orthorhombic Ag2GeS3 in #36 | GGA-PBEsol | volume 22 Å3/atom [experiment: volume = 22.06 Å³/atom (diffraction)]
monoclinic Ba6SbB3S12 in #14 | optB86b-vdW | volume 25 Å3/atom [experiment: volume = 25.59 Å³/atom (293 K, diffraction)]